DFT results

Crystal & Symmetry & measured & Theory & Calculated bandgap energy [eV] \\
\hline
MAB phase Mn2AlB2 & - & band gap 0 eV (metallic, no gap) & r²SCAN & 0.00 \\
hexagonal SiP2O7 & P6_3/m, no. 176 & - & HSE & 8.27 \\